Simulation summary

PET-OMat-S (machine-learned potential) run on PdGa2Al2Ge (R3m) finished: bulk modulus = 71 GPa
RPBE run on Co3NiSi8 (Cmmm), neutral H interstitial, 24-atom cell finished: DOS near E_F (about ±0.4 eV) = 0.211 states/eV per atom
HSE03 run on BiNaS2 (Fdd2), (100) facet, thickness t = 8.1 Å finished: calculated band gap E_g = 2.30 eV; vs experimental value: BiNaS2 (alloy, Fm-3m): band gap 1.4 eV (nanostructure, optical absorption)
PBEsol run on MoAs (P63/mmc), (11-20) facet, thickness t = 8.3 Å finished: calculated band gap E_g = 0.00 eV
r2SCAN run on T′-phase CuNd2O4 finished: V/N = 13.2 A^3/atom; vs experimental value: volume 13.53 Å³/atom (diffraction)
PBE+D3 run on chalcopyrite ZnGeP2 (I-42d), (110) surface, 7.8 Å film finished: E_vac − E_CBM = 4.58 eV; vs experimental value: ZnGeP2 (I-42d): electron affinity 3.58 eV
PBE run on AgBiAsI (R3m), (11-20) surface, 10.4 Å film (remark: doubtful: the cells may differ in a second way, such as a distortion that only some of them made, so their differences needn't come from the stated change) finished: E_vac − E_CBM = 4.34 eV
PET-MAD-S 1.6+D3(BJ) (machine-learned potential) run on 6H-ZnS (P63mc), (10-10) surface, 4.4 Å film finished: surface energy γ = 1.08 J/m2
MACE-MPA-0 (machine-learned potential) run on Al2MgO4 spinel (Fd-3m) finished: formation energy per atom = -3.13 eV per atom; vs experimental value: formation enthalpy -549.5 kcal/mol (spinel, 298.15 K, activity-corrected Al-Mg melt equilibrium)
HSE06 run on B1 CaTe, (110) facet, thickness t = 8.9 Å finished: E_vac − E_CBM = 2.42 eV; vs experimental value: CaTe (Fm-3m): electron affinity 3.53 eV (temperature dependence of conductivity and thermionic emission)
B3LYP run on Sc2MnSe4 (I41/amd), Sb substituting for Mn, 1 in 4 (remark: doubtful: the moment doesn't fit the electron count, so bands are partly filled on this k-mesh) finished: calculated max. energy gap near E_F = 0.922 eV, calculated energy gap between occupied and unoccupied states = 0.000 eV, total magnetization of the cell = 14.5 μB, largest local spin magnetic moment μ_spin = 4.410 μB
HSE06@PBE run on Ga6PAs5 (Cm), (010) facet, thickness t = 12.1 Å finished: calculated direct gap E_g,dir = 1.647 eV
LDA run on CrAgS2 (R3m) finished: largest local spin magnetic moment μ_spin = 3.189 μB; vs experimental value: ordered moment 2.66 μB (for Cr, 1.5 K, neutron powder diffraction)
r2SCAN+D3(BJ) run on Sb2SeTe2 (R3m), ultrathin sheet, 1-layer-thick film finished: calculated band gap E_g = 0.97 eV; vs experimental value: bulk Sb2SeTe2 (alloy, R-3m): band gap 0.24 eV (300 K, infrared transmission)
SevenNet-l3i5 (machine-learned potential) run on NiCoAs2 (P-3m1), (11-20) facet, thickness t = 3.6 Å finished: surface energy γ = 0.67 J/m2
PBEsol run on Ge2BiSbTe5 (Cm), (010) facet, thickness t = 6.2 Å finished: E_vac − E_CBM = 3.70 eV
PBEsol run on Al6Cu2Ru (P-3m1), neutral Al-on-Cu antisite, 36 atoms per supercell finished: mean radial shift ⟨Δr⟩ of the defect's first neighbours (negative if inward) = 0.136 Å, displacement d_max of the most displaced host atom = 0.230 Å
PBEsol run on ZrGeSi2N4O2 (P1) finished: directionally averaged hole effective mass (harmonic mean) = 1.536 m0, mixing energy relative to GeSiN2O and ZrSiN2O in the Cm structure = 27.03 meV/atom
PBE run on MnYSi (P4/nmm) finished: calculated band gap E_g = 0.00 eV
r2SCAN+rVV10 run on NiPdCoFe3 (Amm2), (010) facet, thickness t = 7.1 Å finished: net magnetic moment μ = 1.94 μB/atom
HSE06@PBE run on Al5P3As2 (Imm2) finished: calculated band gap E_g = 2.00 eV
r2SCAN run on CrTi2N3 (Immm) finished: V/N = 9.3 A^3/atom
PBE+D3(BJ) run on PtHfSSe3 (Cm), ultrathin sheet, 2 monolayers finished: mean distance to the closest neighbouring atom = 2.516 Å, thickness excluding van der Waals radii = 9.196 Å, average layer spacing d_avg = 5.898 Å
r2SCAN run on SnCuAg (I4/mmm), (100) facet, thickness t = 4.1 Å finished: calculated band gap E_g = 0.00 eV
PBE run on CoB, (100)-oriented film, approximately 8 Å thick, with Mn on the outermost Co sites finished: workfunction = 3.55 eV
PBEsol run on 1T-PtSe2, ultrathin sheet, 2 monolayers finished: E_vac − E_CBM = 4.65 eV
r2SCAN run on Si7Sb (R3m), close pair finished: shortest Sb···Sb pair distance d_min = 2.787 Å
HSE03 run on WSSe (P3m1), ultrathin sheet, 2 monolayers finished: E_vac − E_CBM = 3.30 eV
PBEsol run on ZrCo2Si2 (I4/mmm), (100) facet, thickness t = 7.4 Å finished: DOS near E_F (about ±0.2 eV) = 1.016 states/eV per atom
r2SCAN+D3(BJ) run on Al4SbAs3 (P-43m) finished: empirically estimated Vickers hardness = 6.273 GPa, polycrystalline longitudinal elastic wave velocity v_l = 5.709 km/s, transverse sound velocity v_t of the polycrystalline aggregate = 3.258 km/s, Debye temperature from elastic wave velocities = 373.2 K
LDA run on Sc3Al2N5 (Immm), (010) surface, 8.9 Å film finished: calculated direct gap E_g,dir = 0.620 eV
PBE run on AlGaBAs3 (P3m1), (11-20) facet, thickness t = 7.7 Å finished: VBM depth below vacuum = 5.08 eV